First-principles data

We ran HSE06+D3(BJ) on tellurium disulfide (P-3m1) (biaxially strained by -3% in the (0001) plane) and found that its computed energy band gap is 0.98 eV. When Cd1 La2 N2 (I4/mmm) is calculated with DFT-PBEsol, the density of states within about 0.2 eV of the Fermi energy is 0.284 states/eV per atom, the GH is 58.39 GPa, the VRH Young's modulus is 145.9 GPa, the elastic constant C11 is 174.5 GPa, the elastic constant C12 is 79.25 GPa and the elastic constant C13 is 61.81 GPa. We ran DFT-r2SCAN on TiAg2 (P4/nmm) and found that its density of states within about 0.2 eV of the Fermi energy is 0.514 states/eV per atom. When Mo1 Nb1 Si1 (Ima2) is calculated with DFT-r2SCAN, the mass per unit volume is 7.827 g/cm^3, the average distance from each atom to its closest neighbor is 2.568 Å, the unit cell dimension a is 5.046 Å, the lattice parameter b is 6.045 Å, the lattice constant c is 6.036 Å and the average nearest-neighbor distance at the 15-coordinate Nb site is 2.975 Å. We ran DFT-PBEsol on Al1 Na1 Se2 (I-42d) and found that its total (electronic + ionic) dielectric constant is 8.5. When As1 Ni1 V1 (P-62m) is calculated with DFT-PBEsol (remark: doubtful: the average over energy may be far from the value at the Fermi level itself, and can even change the other way), the density of states within about 0.2 eV of the Fermi energy is 1.042 states/eV per atom. We ran DFT-PBEsol on HfNb2VC4 (I4/mmm) (remark: without LO-TO splitting) and found that its highest phonon wavenumber at q = 0 (without LO–TO splitting) is 660 cm⁻¹. We ran SevenNet-l3i5 (machine-learned potential) on MoTiAl2 (P4/mmm) (remark: without LO-TO splitting) and found that its highest phonon wavenumber at q = 0 (without LO–TO splitting) is 365 cm⁻¹. We ran DFT-r2SCAN on cristobalite-type aluminum orthophosphate (I-4) and found that its ΔE (vs. Cmcm phase) is -52.33 meV atom⁻¹. When Nb2 Pt1 (I4/mcm) (at a pressure of 12 GPa) is calculated with PBEsol+DMFT, the maximum long-time d-shell magnetic moment in the paramagnetic phase is 0.106 Bohr magnetons, the maximum equal-time d-shell moment is 1.740 Bohr magnetons and the ratio of the quasiparticle effective mass to the band mass is 1.104. We ran TPSS on Au1 Ca2 Zn3 (R-3m) and found that its density of states within about 0.2 eV of the Fermi energy is 0.525 states/eV per atom. We ran DFT-r2SCAN on AgAl2AsTe2 (I-4m2) (remark: doubtful) and found that its hole effective mass (harmonic mean over directions) is 0.317 m0. When Fe7 Mn1 N2 (I4/mmm) is calculated with DFT-r2SCAN (remark: not the ground state; without LO-TO splitting), the highest phonon wavenumber at q = 0 (without LO–TO splitting) is 729 cm⁻¹. We ran rev-vdW-DF2 on ordered Sc0.5In0.5N (Pmma) (remark: doubtful) and found that its hole effective mass (harmonic mean over directions) is 0.759 m0. When CdZnSe2 (P63mc) is calculated with PET-OMAD-S (machine-learned potential), the mean κ_lat (T = 300 K) is 5.194 W/(m·K), the lattice thermal conductivity perpendicular to the c axis at 300 K is 5.438 W/(m·K), the c-axis κ_lat at 300 K is 4.708 W/(m·K) and the mean phonon thermal conductivity κph at 300 K, excluding phonon-isotope scattering is 5.316 W/(m·K). When Fe1 Nb5 (Cmmm) (at the lattice parameters of V5Fe) is calculated with WC, the density of states within about 0.2 eV of the Fermi energy is 0.587 states/eV per atom. When Co3 Fe1 Pt2 (P2/m) is calculated with mTASK, the density of states within about 0.2 eV of the Fermi energy is 0.713 states/eV per atom, the spin polarization near the Fermi level is -72.28 % and the maximum atom-resolved spin moment is 3.160 Bohr magnetons. When NaAlSe2O8 (C2/m) is calculated with SevenNet-0 (machine-learned potential) (remark: without LO-TO splitting), the highest phonon wavenumber at q = 0 (without LO–TO splitting) is 929 cm⁻¹. We ran DFT-r2SCAN on C1 Hf2 (P-3m1) and found that its ΔEf is -0.76 eV per atom. We ran evGW0@r2SCAN on Ga2 S2 Te1 (I41md) and found that its computed energy band gap is 3.70 eV. When TaW5 (Cmmm) is calculated with rev-vdW-DF2 (remark: doubtful: it includes the strain energy of another functional's geometry), the ΔEf is -0.07 eV per atom. When H4 Se1 Y2 (R-3m) (at the lattice parameters of Y2SH4) is calculated with DFT-r2SCAN, the lowest optical phonon frequency at Γ (imaginary shown as negative) is 121.0 cm⁻¹, the average ε∞ is 7.478 and the polarization-averaged long-wavelength refractive index is 2.735. When CsCl-type RhMg is calculated with PET-OMAD-S (machine-learned potential), the cell volume per atom is 14.6 Å3/atom. As measured, it has a volume of 14.88 Å³/atom (diffraction). We ran DFT-PBEsol on As1 Rb1 Te2 (R3m) and found that its lowest optical phonon frequency at Γ (imaginary shown as negative) is 58.77 cm⁻¹. When Cu2 Hg1 Se4 Ti1 (I-42m) is calculated with PET-OMat-S (machine-learned potential), the elastic constant C44 is 19.74 GPa, the Hill-averaged Poisson ratio is 0.382, the longitudinal wave velocity of the polycrystalline aggregate is 3.630 km/s, the S-wave velocity of the polycrystalline material is 1.588 km/s and the elastic-constant Debye temperature TD is 185.0 K. We ran DFT-PBEsol on Ga2 In1 P3 Y6 (C2/m) and found that its ΔEf is -1.06 eV per atom. We ran DFT (LDA) on ordered La3Tl2Al0.5Ga0.5 (C2/m) (remark: doubtful: it includes the strain energy of another functional's geometry) and found that its La3Tl2Ga–La3Tl2Al mixing energy (P-3m1 endmembers as reference) is -0.586 meV atom⁻¹. When Au3 Zn1 (I4/mmm) is calculated with DFT-r2SCAN, the product of resistivity and electron mean free path in the ab plane is 9.523 10⁻¹⁶ Ω m² and the c-axis resistivity–mean free path product is 8.111 10⁻¹⁶ Ω m². When Ag3Al2GaS6 (P31m) is calculated with DFT-HSE06, the highest zone-center phonon frequency of the computed cell is 418.6 cm⁻¹ and the AgAlS2–AgGaS2 mixing energy (P3m1 endmembers as reference) is 1.094 meV atom⁻¹. We ran PET-OMat-S (machine-learned potential) on Pb5 Sn1 Te6 (P-31m) and found that its S-wave velocity of the polycrystalline material is 1.527 km/s and its elastic-constant Debye temperature TD is 154.2 K. When Be1 Ge1 Hg1 S4 (I-4) is calculated with SevenNet-0 (machine-learned potential), the bulk modulus K is 41 GPa. We ran DFT (LDA) on C4 Nb2 Ta1 Ti1 (Pmmm) and found that its density of states within about 0.2 eV of the Fermi energy is 0.353 states/eV per atom.